{"compound": "tetragonal ZrPt2Si2", "space_group": "I4/mmm, no. 139", "method": "r2SCAN", "cell volume per atom [Å³/atom]": 16.1}
{"compound": "rhombohedral PbCd6S3Se4", "space_group": "R3m, no. 160", "method": "PET-OMAD-S (machine-learned potential)", "C44 [GPa]": 34.87, "ν_VRH": 0.314, "longitudinal sound speed in the polycrystalline material [km s⁻¹]": 3.934, "polycrystalline shear wave velocity [km s⁻¹]": 2.048, "elastic Debye temperature θD [K]": 243.6}
{"compound": "tetragonal CO2", "space_group": "P42/mnm, no. 136", "system": "4 GPa", "measured": "CO2 (Pa-3) at ambient pressure: volume = 14.82 Å³/atom (150 K, diffraction)", "method": "PBEsol+D3(BJ)-ATM", "cell volume per atom [Å³/atom]": 11.3}
{"compound": "monoclinic HfNbCrN3", "space_group": "C2/m, no. 12", "method": "HSE06", "remark": "not the ground state; doubtful: it includes the strain energy of another functional's geometry", "heat of formation [eV per atom]": -1.16}
{"compound": "tetragonal Mg4MnSTe4", "space_group": "I-4, no. 82", "method": "PBEsol+DMFT", "maximum dynamically screened moment of a d shell in the paramagnetic state [Bohr magnetons]": 4.821, "largest instantaneous d-shell moment m_inst [Bohr magnetons]": 4.840}
{"compound": "rhombohedral RbLi2YCl6", "space_group": "R-3, no. 148", "system": "in the RbLi2BiCl6 lattice", "method": "r2SCAN", "theoretical Eg^dir [eV]": 5.962}
{"compound": "trigonal SrCa2CuSi2O8", "space_group": "P-3m1, no. 164", "method": "PBEsol", "reflectance at 589 nm [%]": 10.70, "index of refraction at 589 nm": 1.916, "extinction coefficient k at 589 nm": 0.281, "index of refraction at 193 nm": 2.437, "extinction coefficient k at 193 nm": 0.579}
{"compound": "orthorhombic Mg3HfTi2Ag6", "space_group": "Cmmm, no. 65", "method": "HISS", "magnetization M [μ_B/atom]": 0.27}